Calculated properties

We ran PBE on the (001) cubic sodium tetraselenoantimonate surface (film thickness 11.1 Å) (remark: doubtful: it includes the strain energy of another functional's geometry) and found that its surface energy is 0.16 J/m2.

We ran PBE on the (110) surface of rock-salt RbH [Fm-3m] (12.6 Å film) (remark: doubtful: it includes the strain energy of another functional's geometry) and found that its surface energy is 0.25 J/m2.

When the (10-11) surface of trigonal Te [P3221] (8.4 Å film) is calculated with PBE, the work function is 4.62 eV. Measurements on Te (P3121) find a work function of 4.7 eV (polycrystal, preferred literature value).

When a substitutional Zn impurity at the Ga site (site 2 of 3) in ordered PtAl0.25Ga1.75 [P-43m] (on 1 of 28 sublattice sites) is calculated with r2SCAN, the lattice constant a is 5.929 Å, the mean distance from the doped site to its 4 nearest neighbours is 2.617 Å and the change in volume per atom is -0.018 %.

When L21 NbRu2Al is calculated with PBEsol (remark: doubtful: it includes the strain energy of another functional's geometry), the formation energy is -0.62 eV/atom.

When a (0001)-oriented slab of lanthanum trichloride (LaCl3) (approx. thickness 9 Å, Br instead of the outermost Cl) is calculated with rev-vdW-DF2, the ionization energy is 6.98 eV.

We ran r2SCAN on a substitutional C impurity at the N site in zirconium(III) nitride (ZrN) [P6_3/mmc] (12.5% C substitution) and found that its density of states within about 0.4 eV of the Fermi level is 0.246 states/eV per atom.

We ran r2SCAN on Y3Sc2AlN6 [P3m1] and found that its formation energy is -1.87 eV/atom.

When a substitutional Ge impurity at the Al site in ordered Sc0.75Al0.25N [R-3m] (on 1 of 4 sublattice sites) is calculated with PBEsol, the substitution energy is 2.89 eV.

We ran PBE on ordered Cd0.2Zn0.8Se [R3m] and found that its computed band gap is 0.93 eV. When Cd0.2Zn0.8Se (alloy, zincblende, F-43m) is measured, the band gap is 2.37 eV (film, 300 K, spectroscopic ellipsometry).

When an ultrathin sheet of FeNbTe3 [P2_1/m] (1L) is calculated with PBE+D3(BJ), the work function is 4.74 eV.

When a (001)-oriented surface of iron arsenide sulfide (FeAsS) [P2_1/c] (film thickness 7.8 Å) is calculated with LDA (remark: doubtful), the work function is 5.08 eV.

When CdYO2Br [P2_1/m] is calculated with PBEsol, the mean distance from Y to its 4 nearest neighbours is 2.187 Å.

When H4MgCdO4 [C2/m] is calculated with LDA (remark: doubtful: it includes the strain energy of another functional's geometry), the formation energy is -1.61 eV/atom.

When Pt4GeSi [C2/m] is calculated with PBE, the density of states within about 0.2 eV of the Fermi level is 0.247 states/eV per atom.

We ran HSE06 on an ultrathin sheet of ZrSSe [P-3m1] (layer count 3) and found that its computed smallest direct gap is 1.979 eV.